Calculated properties

| Crystal | Space group | System | experiment | Theory | Remark | Result |
|---|---|---|---|---|---|---|
| (101) K4SnSe4 surface | P-421c, no. 114 | - | - | r2SCAN+rVV10 | - | specific surface energy 0.27 J m-2 |
| Zr7Nb6N15 | C2/m | - | - | DFT-r2SCAN | - | E_f -1.48 eV atom⁻¹ |
| LaCdTiNbO7 | Imma, no. 74 | - | - | DFT-PBEsol | - | volume per atom 12.6 A^3/atom |
| KHf2N3 | P-3m1, no. 164 | - | - | DFT-HSE06 | - | calculated E_gap 2.75 eV |
| Fe2Co3Al | P-3m1 | - | - | DFT-r2SCAN | - | calculated density 7.67 g cm⁻³; ΔE vs. competing phases -5 meV per atom; E_coh per atom 4.86 eV atom⁻¹; total density of states (TDOS) at E_F 0.16 per eV per atom |
| (116) La4NiBi2 surface | I-42d, no. 122 | without spin polarization | - | DFT-PBEsol | - | specific surface energy 0.84 J m-2 |
| cubic strontium stannate | Pm-3m, no. 221 | - | - | DFT-HSE06 | - | E_f -2.24 eV atom⁻¹ |
| TaWCoPb | P4/nmm | - | - | DFT-r2SCAN | - | E_f 0.01 eV atom⁻¹ |
| CuAl5S8 | F-43m | - | - | r2SCAN+rVV10 | - | volume per atom 17.4 A^3/atom |
| CuBe2AlS4 | Pmn21, no. 31 | - | - | DFT-r2SCAN | - | E_f -1.07 eV atom⁻¹ |
| (100) CaBe13 surface | Fm-3c, no. 226 | alternate slab termination | - | DFT-r2SCAN | - | specific surface energy 2.04 J m-2 |
| Zn2Be2TeSe3 | Pc | Sb on Se's site | - | the study of a defect (r2SCAN, against HSE06's band edges, with one trapped carrier's self-interaction removed) | - | energy of formation of the defect with the Fermi energy at the gap centre, in the growth limit that favours it 0.88 eV |
| PbCdTeO6 | P-31c | - | - | r2SCAN+rVV10 | - | E_f -1.17 eV atom⁻¹ |
| Be2B2O5 | Pbcn | - | - | DFT-r2SCAN | - | crystal elongation from the Wulff construction 1.48; flatness of the minimum-surface-energy crystal shape 1.5; fraction of the Wulff shape covered by the predominant {hkl} family 29 %; mean specific surface energy of the Wulff polyhedron 0.70 J m-2; formation energy at a particle size of 5 nm -2.622 eV atom⁻¹; equilibrium morphology sphericity 0.85 |
| (26-1) Ag3Al5S9 surface | C2, no. 5 | - | - | r2SCAN+rVV10 | - | specific surface energy 0.68 J m-2 |
| NaLuO2 | R-3m, no. 166 | - | - | DFT-r2SCAN | - | G 66 GPa; Young's modulus E 162 GPa |
| NaLi2TaO4 | C2/c, no. 15 | - | - | DFT-r2SCAN | - | ΔE vs. competing phases 14 meV per atom |
| Ba3AuO4 | Pmma | neutral O vacancy, O-rich | - | r2SCAN+rVV10 | - | formation energy 2.28 eV |
| NiRhO3 | R3c, no. 161 | - | - | DFT-r2SCAN | - | bulk modulus B_0 229 GPa |
| zircon-type dysprosium vanadate | - | - | - | DFT-r2SCAN | 4f moments left out | net spin moment 0.00 μB/atom |
| Cu11Sb3 | Amm2 | (140) surface | - | DFT-r2SCAN | - | specific surface energy 0.72 J m-2 |
| GdAl35N36 | P3m1, no. 156 | - | - | DFT-r2SCAN | the magnetic order is undecided | net spin moment 0.10 μB/atom |
| Zr8V7Ge8 | P-4m2, no. 115 | - | - | DFT-r2SCAN | - | volume per atom 17.7 A^3/atom |
| NaInSe2 | R-3m, no. 166 | - | - | DFT-r2SCAN | - | r2SCAN high-frequency relative permittivity 6.48 |
| (010) LaMgGe surface | Cmcm, no. 63 | - | - | DFT-r2SCAN | - | work function 2.45 eV |
| Mg2ZnP2 | I-42d, no. 122 | - | - | DFT-r2SCAN | - | E_f -0.62 eV atom⁻¹ |
| Mn6In2B | P-3m1, no. 164 | - | - | DFT-r2SCAN | - | calculated E_gap 0.00 eV |
| Re25Cd4 | I-43m | no spin | - | DFT-r2SCAN | - | calculated E_gap 0.00 eV |
| Cu3Mn2TaO6 | C2/m | (010) surface, slab: large | - | the study of adsorption in HSE06+D4 (starting from r2SCAN's structures) | - | E_ads of CO (HSE06+D4) -0.40 eV |
| GeS2 (germanium(IV) sulfide) | P-4c2, no. 116 | - | GeS2 (P21/c): formation enthalpy = -125 kJ/mol, or -0.431 eV per atom (at 298 K, by fluorine bomb calorimetry) | r2SCAN+D4 | - | E_f -0.35 eV atom⁻¹ |
| Y2Zr5O12S | P21/m, no. 11 | - | - | r2SCAN+rVV10 | - | calculated density 5.74 g cm⁻³; ΔE vs. competing phases 38 meV per atom; E_coh per atom 7.50 eV atom⁻¹ |
| Ba7Bi2V6O25 | P1, no. 1 | - | - | DFT-r2SCAN | - | E_f -2.82 eV atom⁻¹ |